Computed values

Within HSE06, Cu₂Pt₃Ba (space group #191) is found to have a volume of 18.2 Å³ per atom.

Within mBEEF, IrTa (space group #123) is found to have a calculated band gap of 0.00 eV.

Within r2SCAN, V3Al (space group Pm-3n) (+1.5% uniaxial strain along [110]) is found to have a density of states within about 0.2 eV of the Fermi level of 1.465 states/eV per atom, a largest spin moment on one atom of 0.000 μB, an energy relative to the unstrained cell of 5.957 meV/atom and a uniaxial stress, positive in tension of 0.368 GPa.

Within PBEsol, CdAgKS₂ (space group #13) is found to have a mean electronic relative permittivity of 5.020 and a long-wavelength refractive index (mean over directions) of 2.241.

NbRh (space group P2/m) was studied in r2SCAN, where its density of states within about 0.4 eV of the Fermi level equals 0.928 states/eV per atom.

Within PBEsol, Ni₂CoZr₃Si₃ (space group #189) is found to have an energy of formation of -0.87 eV per atom.

Within r2SCAN, ordered HgSn₀.₅Ge₀.₅AsP (space group #5) is found to have a density of 6.582 g/cm³, a mean distance to the nearest neighbour of 2.455 Å, a lattice constant a of 8.364 Å, a lattice constant b of 11.54 Å, a lattice constant c of 5.904 Å and a β of the conventional cell of 134.6 °.

MgOCl (space group #12) was studied in r²SCAN+D3(BJ) (remark: doubtful), where its hole mass (harmonic mean over directions) equals 1.616 m_e.

Within r2SCAN, TlCs₄Br₅ (space group #79) (+1% biaxial strain in the (001) plane) is found to have a lowest optical phonon at the zone centre (negative if imaginary) of 28.63 cm⁻¹, a mean electronic relative permittivity of 2.685, a long-wavelength refractive index (mean over directions) of 1.639 and a birefringence (extraordinary less ordinary index) of 0.003.

MgHfPd2 (space group Fm-3m) was studied in r²SCAN+rVV10, where its energy of formation equals -0.70 eV per atom.

B₇NAs₆ (space group #119) was studied in PBEsol, where its volume equals 12.4 Å³ per atom.

CrB-type CaSi (space group Cmcm) (-2% uniaxial strain along [100]) was studied in LDA, where its volume equals 22.0 Å³ per atom. In experiments on unstrained CaSi (Cmcm), the volume is 24.22 Å³/atom (diffraction).

stannite CuZn2InS4 (space group I-42m) was studied in TM, where its volume equals 20.1 Å³ per atom.

TaMoAu2 (space group Cmmm) was studied in HSE06 (remark: doubtful: it includes the strain energy of another functional's geometry), where its energy of formation equals 0.16 eV per atom.

PbZnP₂ (space group #122) (+2% biaxial strain in the (001) plane) was studied in PBEsol, where its volume equals 23.9 Å³ per atom.

In₂Au₃Sc₂ (space group #166) (on the lattice of Sc2Rh3In2) was studied in r2SCAN, where its calculated band gap equals 0.00 eV.

Within PBEsol, magnesium indium selenide (space group #121) (+1.6% biaxial strain in the (110) plane) is found to have a lowest optical phonon at the zone centre (negative if imaginary) of 62.19 cm⁻¹.

AlCuPtTi (space group #216) was studied in PBEsol (remark: without LO-TO splitting), where its top optical phonon equals 288 cm⁻¹.

Within DD-r²SCANH, gallium oxide (space group #160) is found to have a calculated band gap of 4.93 eV. When Ga2O3 (monoclinic, C2/m) is measured, the band gap is 4.9 eV.

ZnAlGaSe3Te (space group P1) was studied in r2SCAN, where its calculated band gap equals 2.18 eV.

MgCu2B2 (space group I4/mmm) was studied in MACE-MPA-0 (machine-learned potential), where its bulk modulus equals 102 GPa.

RuAlCl6 (space group R-3m) was studied in sX-LDA (remark: not the ground state), where its largest spin moment on one atom equals 0.980 μB.

Pt₂TaSe₄STe (space group #8) was studied in rVV10, where its density of states within about 0.4 eV of the Fermi level equals 0.391 states/eV per atom, its shear modulus (Hill average) equals 23.69 GPa, its Young's modulus (Hill average) equals 60.23 GPa, its highest zone-centre vibration of the computed cell equals 289.1 cm⁻¹, its energy of mixing from TaPt2Se5Te and TaPt2S5Te in the Cm structure equals 3.948 meV/atom and its Poisson's ratio (Hill average) equals 0.271.

Al₃InSc₂N₆ (space group #164) (+0.8% biaxial strain in the (0001) plane) was studied in GAM, where its volume equals 10.4 Å³ per atom.

ordered ZnS₀.₅Se₀.₅ (space group #25) was studied in r2SCAN, where its calculated smallest direct gap equals 2.167 eV.

Cu₂GeS₂Se (space group #44) (+1% biaxial strain in the (001) plane) was studied in PBEsol, where its density of states within about 0.2 eV of the Fermi level equals 0.071 states/eV per atom, its energy relative to the unstrained cell equals 1.109 meV/atom and its mean in-plane stress, positive in tension equals 0.927 GPa.

Ga₄InAlP₄Sb₂ (space group #1) was studied in HSE06, where its highest zone-centre vibration of the computed cell equals 418.3 cm⁻¹ and its energy of mixing from InGa2P2Sb and AlGa2P2Sb in the Cm structure equals 2.308 meV/atom.

Within PBEsol, A15 IrV₃ is found to have a density of states within about 0.2 eV of the Fermi level of 0.660 states/eV per atom.

Within HSE06, Pt₃CoSi₈ (space group #221) is found to have a calculated band gap of 0.00 eV.

Within AFQMC, ordered In₀.₄Al₀.₆P (space group #44) is found to have a cohesive energy of 3.948 eV/atom.

YLa₂Ag (space group #119) was studied in PBEsol, where its mean Fermi velocity equals 2.786 10⁵ m/s, its Drude plasma energy (mean over directions) equals 3.525 eV, its Drude plasma energy (in the basal plane) equals 3.648 eV, its Drude plasma energy (along c) equals 3.266 eV, its resistivity times mean free path, ρλ (mean over directions) equals 13.34 10⁻¹⁶ Ω m² and its resistivity times mean free path, ρλ (in the basal plane) equals 12.67 10⁻¹⁶ Ω m².

Within PET-OMat-S (machine-learned potential), Al2Ni3In (space group R-3m) is found to have a lowest optical phonon at the zone centre (negative if imaginary) of -86.68 cm⁻¹.